{"compound": "GaAs (gallium arsenide)", "observed": "band gap 1.43 eV (sphalerite, at Γ)", "method": "HSEsol", "computed E_gap [eV]": 1.32}
{"compound": "rhombohedral Ta2W3", "space_group": "R-3m", "observed": "Ta0.4W0.6 (alloy, Im-3m): resistivity 22.5 μΩ cm (polycrystal, powder metallurgy, read from smoothed curve)", "method": "PBEsol", "300 K lattice-scattering resistivity in the basal plane [μΩ cm]": 4.639, "ρc (phonon-limited, 300 K) [μΩ cm]": 5.376, "electron-phonon coupling parameter": 0.174, "electronic MFP λe (T = 300 K) [nm]": 23.69}
{"compound": "TaMo2CN2", "space_group": "P-6m2", "method": "PBEsol", "D_calc [g/cc]": 11.18, "mean distance to the closest neighbouring atom [Å]": 2.181, "unit-cell parameter a [Å]": 2.893, "c-axis lattice parameter [Å]": 8.456, "average distance from the Mo site to its 6 nearest neighbors [Å]": 2.179}
{"compound": "hexagonal W2MoC3", "space_group": "P-6m2", "method": "revPBE", "density of states within about 0.2 eV of the Fermi energy [states/eV per atom]": 0.175}
{"compound": "α-tin", "system": "biaxially strained by -3% in the (001) plane", "observed": "unstrained Sn (α (diamond cubic), Fd-3m): bulk modulus 42.6 GPa", "method": "PBEsol", "B0 [GPa]": 49}
{"compound": "Cu (copper)", "system": "at 6 GPa", "observed": "Cu (Fm-3m) at ambient pressure: band gap 0 eV (a metal, no gap)", "method": "PBE", "computed E_gap [eV]": 0.00}
{"compound": "cubic SrI2 (strontium iodide)", "space_group": "Fm-3m", "method": "PBEsol", "Poisson's ratio (Hill)": 0.353, "longitudinal sound speed in the polycrystalline material [km/s]": 2.787, "isotropic aggregate VS [km/s]": 1.327, "Debye temperature derived from elastic moduli [K]": 128.7}
{"compound": "body-centered cubic potassium", "system": "biaxially strained by -2.4% in the (110) plane", "observed": "unstrained K (Im-3m): plasma energy 3.9 eV", "method": "PBEsol", "density of states within about 0.2 eV of the Fermi energy [states/eV per atom]": 0.730, "average vF [10⁵ m/s]": 8.326, "polarization-averaged intraband plasma energy [eV]": 4.267, "direction-averaged ρλ [10⁻¹⁶ Ω m²]": 21.44, "strain energy Es [meV atom⁻¹]": 1.563, "average in-plane stress (tensile positive) [GPa]": -0.172}
{"compound": "hexagonal WSi2", "space_group": "P6422", "observed": "WSi2 (I4/mmm): highest zone-centre phonon 450 cm⁻¹ (film, Raman scattering)", "method": "PBEsol", "remark": "without LO-TO splitting", "maximum zone-center phonon frequency (no LO-TO splitting) [cm-1]": 419}
{"compound": "NaMgGe", "space_group": "P4/nmm", "method": "r2SCAN", "formation energy per atom [eV atom⁻¹]": -0.16}
{"compound": "hexagonal Ta2VN3", "space_group": "P-6", "method": "r2SCAN", "lowest ω_opt(Γ) (< 0 if imaginary) [cm-1]": 152.7}
{"compound": "trigonal WMoCV", "space_group": "P3m1", "method": "PBEsol", "atomic volume [Å³/atom]": 12.8}
{"compound": "tetragonal ScAlN2", "space_group": "P4/nmm", "system": "biaxially strained by +2.4% in the (001) plane, cell otherwise fixed", "method": "HSE03", "computed direct band gap [eV]": 1.125}
{"compound": "2H-silicon carbide", "system": "biaxially strained by -2.25% in the (10-10) plane", "method": "PBEsol", "strain energy Es [meV atom⁻¹]": 18.89, "average in-plane stress (tensile positive) [GPa]": -13.34}
{"compound": "cubic boron arsenide", "system": "biaxially strained by -1.5% in the (001) plane", "observed": "unstrained BAs (F-43m): smallest direct gap 4.12 eV (298 K, ellipsometry)", "method": "GFN1-xTB (tight binding)", "computed direct band gap [eV]": 3.431}
{"compound": "tetragonal HfTaNbN3", "space_group": "I4mm", "method": "r2SCAN", "atomic volume [Å³/atom]": 11.1}
{"compound": "ScIn3N4", "space_group": "P3m1", "method": "PET-OMAD-S (machine-learned potential)", "average κL at 300 K [W/m-K]": 54.36, "lattice thermal conductivity perpendicular to the c axis at 300 K [W/m-K]": 65.01, "lattice thermal conductivity parallel to c (300 K) [W/m-K]": 33.06, "average κL at 300 K (isotopically pure) [W/m-K]": 54.66}
{"compound": "tetragonal InAl2P2As", "space_group": "I-4m2", "method": "PBE+D3(BJ)", "remark": "doubtful: it includes the strain energy of another functional's geometry", "formation energy per atom [eV atom⁻¹]": -0.39}
{"compound": "calcite CaCO3", "space_group": "R-3c", "method": "PBE", "remark": "doubtful", "electron band mass [m_0]": 2.09}
{"compound": "Ir (iridium)", "system": "biaxially strained by -1.5% in the (001) plane", "observed": "Ir (Fm-3m): product of resistivity and mean free path 3.8 10⁻¹⁶ Ω m² (film, 295 K, by Fuchs' model, Fuchs-Sondheimer fit of resistivity against thickness)", "method": "PBE", "density of states within about 0.2 eV of the Fermi energy [states/eV per atom]": 0.868, "average vF [10⁵ m/s]": 8.248, "polarization-averaged intraband plasma energy [eV]": 10.97, "in-plane Drude plasma frequency [eV]": 10.88, "unscreened plasma frequency along c [eV]": 11.14, "direction-averaged ρλ [10⁻¹⁶ Ω m²]": 3.608}
{"compound": "rhombohedral InScN2", "space_group": "R3m", "method": "PBEsol", "C33 [GPa]": 228.1, "C44 [GPa]": 35.07, "Poisson's ratio (Hill)": 0.353, "longitudinal sound speed in the polycrystalline material [km/s]": 6.212, "isotropic aggregate VS [km/s]": 2.957, "Debye temperature derived from elastic moduli [K]": 403.0}
{"compound": "CsCl-type LaZn", "observed": "volume 26.37 Å³/atom (diffraction)", "method": "rSCAN", "atomic volume [Å³/atom]": 26.3}
{"compound": "Ti2CN", "space_group": "R-3m", "method": "AM05", "atomic volume [Å³/atom]": 9.6}
{"compound": "AlAs (aluminum arsenide)", "observed": "volume 22.67 Å³/atom (diffraction)", "method": "r2SCAN", "atomic volume [Å³/atom]": 22.9}